Calculated properties

At the DFT-PBEsol level, Bi2InGaC2O2 (No. 156) (with the lattice vectors of Y2InGaC2O2) shows a K0 of 188 GPa. At the SevenNet-l3i5 (machine-learned potential) level, NbCoNiAl (No. 131) shows a volume per atom of 13.4 Å3/atom. At the DFT-HSE06 level, PbZrSi2O7 (No. 5) shows an electron effective mass of 1.08 m_e. At the BEEF-vdW level, La2NiCuGe2 (P-6m2) (+2% biaxial strain in the (0001) plane, other dimensions held) shows an average DOS within approximately ±0.2 eV of the Fermi level of 0.766 states/eV per atom. According to DFT-r2SCAN, PdS (palladium sulfide) (No. 194) ((0001) in-plane biaxial strain of -2%) (remark: doubtful) has an average Fermi velocity of 3.357 10⁵ m/s. According to DFT-r2SCAN, PbGe8C (R3m) (remark: doubtful: the k-mesh, or the interpolation on it, may be too coarse) has an average DOS within approximately ±0.2 eV of the Fermi level of 0.079 states/eV per atom. According to revTPSS, InB4N3P2 (No. 160) has a calculated electronic band gap of 0.00 eV. At the DFT-HSE06 level, Si3GeC4 (No. 38) (pressurized to 3 GPa) shows a longest C–X distance (X = first-shell neighbor) of 1.981 Å and a ΔV/V0 of -1.381 %. According to DFT (LDA), AsS2 (Pa-3) has a formation energy per atom of 0.05 eV atom⁻¹. According to TPSS, HgCoC4N4Se4 (No. 82) ((001) in-plane biaxial strain of +1.6%) has a net magnetic moment μ of 0.21 μ_B/atom. At the EAM (force field) level, TaAg5 (No. 189) shows an elastic stiffness coefficient c44 of 17.48 GPa, a Poisson's ratio (Voigt–Reuss–Hill average) of 0.402, a longitudinal wave speed cL in a polycrystal of 3.328 km/s, a polycrystalline shear wave velocity of 1.348 km/s and an elastic Debye temperature θD of 175.6 K. At the DFT-PBEsol level, Cs2InF5 (No. 123) ((001) in-plane biaxial strain of +1.5%) shows a volume per atom of 23.7 Å3/atom. At the DFT-PBEsol level, Ti5MoFe6 (No. 71) shows an average DOS within approximately ±0.4 eV of the Fermi level of 0.857 states/eV per atom, a spin polarization near EF of 31.08 % and a maximum atom-resolved spin moment of 0.537 μB. According to RPA@r2SCAN, infinite-layer LaNiO2 (remark: doubtful: it includes the strain energy of another functional's geometry) has a formation energy per atom of -2.31 eV atom⁻¹. According to DFT-HSE06, Ga4Al3In3P4Sb6 (Cm) (at 1.5 GPa) has a longest Ga–X distance (X = first-shell neighbor) of 2.611 Å and a ΔV/V0 of -2.455 %. According to DFT-r2SCAN, Ga4N2PAs (Cm) has a calculated electronic band gap of 0.00 eV. According to DFT-r2SCAN, CaSc2O4 (calcium scandate) (No. 62) (under uniaxial strain of +1.5% in the [010] direction) has a direction-averaged hole mass mh (harmonic mean) of 1.738 m_e, an energy relative to the unstrained structure of 2.348 meV per atom and a stress along the uniaxial loading direction (positive for tension) of 4.457 GPa. According to DFT-PBEsol, HfZrSi2C4 (No. 156) ((0001) in-plane biaxial strain of +4.5%) has a median energy of optical transitions of 3.902 eV, an energy relative to the unstrained structure of 47.17 meV per atom and a mean in-plane stress (negative in compression) of 12.03 GPa. According to DFT-r2SCAN, LiZrIrSn (No. 215) has a formation energy per atom of -0.56 eV atom⁻¹. At the rVV10 level, TiMnFePt (No. 216) ((001) in-plane biaxial strain of +0.75%) shows a volume per atom of 14.3 Å3/atom. At the DFT-PBEsol level, WAlO4 (Pmmm) shows a volume per atom of 10.2 Å3/atom. As measured, WAlO4 (C2/m) has a volume of 9.78 Å³/atom (diffraction). At the DFT-PBEsol level, CdZn3Se3Te (No. 160) shows a calculated lowest direct bandgap of 0.475 eV. According to r2SCAN-L, HfZr2Ru4Ge2Si2 (No. 71) has an average DOS within approximately ±0.4 eV of the Fermi level of 0.618 states/eV per atom. According to N12, C7H5NO5 (P-1) (+1.5% biaxial strain in the (001) plane, other dimensions held) has an electron effective mass of 4.24 m_e. At the DFT (LDA) level, ScNi2Si3 (No. 139) (remark: doubtful: it includes the strain energy of another functional's geometry) shows a formation energy per atom of -0.75 eV atom⁻¹. At the PET-OMAD-S+D3(BJ) (machine-learned potential) level, C8H20Cu2I2N4S4 (P-1) (+1.5% biaxial strain in the (010) plane) shows a volume per atom of 11.3 Å3/atom. Experiment gives unstrained C8H20Cu2I2N4S4 (P-1) a volume of 12.75 Å³/atom (296 K, diffraction). According to DFT (LDA), Co4Ga (I4/m) (spins alternating (001) planes) has a net magnetic moment μ of 0.00 μ_B/atom. At the DFT (LDA) level, YGaN2 (No. 164) shows a calculated electronic band gap of 0.22 eV. According to DFT-PBEsol, Be2SbN3 (Cmc21) has a formation energy per atom of -0.48 eV atom⁻¹. According to DFT-PBEsol, SrB2S4 (No. 87) has an electron effective mass of 0.44 m_e. According to DFT-HSE06, Mg3ZnPb2S4Se2 (No. 1) ((001) in-plane biaxial strain of +0.75%) has a unit-cell parameter a of 6.502 Å, a b-axis lattice constant of 7.513 Å, a unit-cell edge length c of 7.537 Å, a density of 4.354 g/cc, a ⟨dNN⟩ of 2.501 Å and a shortest Mg–X distance (X in the first shell) of 2.426 Å. At the DFT-r2SCAN level, beta-NbPt3 (pressurized to 10 GPa) shows an average DOS within approximately ±0.4 eV of the Fermi level of 0.460 states/eV per atom.